Calculated properties

Experimentally, CaMnSi (P4/nmm) has an ordered moment of 2.84 μB (powder, for Mn, neutron diffraction). Within DFT (PBE), CaMnSi (space group P4/nmm) is found to have a density of states within about 0.2 eV of the Fermi level of 0.737 states/eV per atom, a spin polarisation near the Fermi level of -5.17 % and a largest spin moment on one atom of 1.993 μB.
Within r2SCAN+rVV10, InB3N4 (space group #44) (at 3 GPa) is found to have a density of states within about 0.2 eV of the Fermi level of 0.035 states/eV per atom.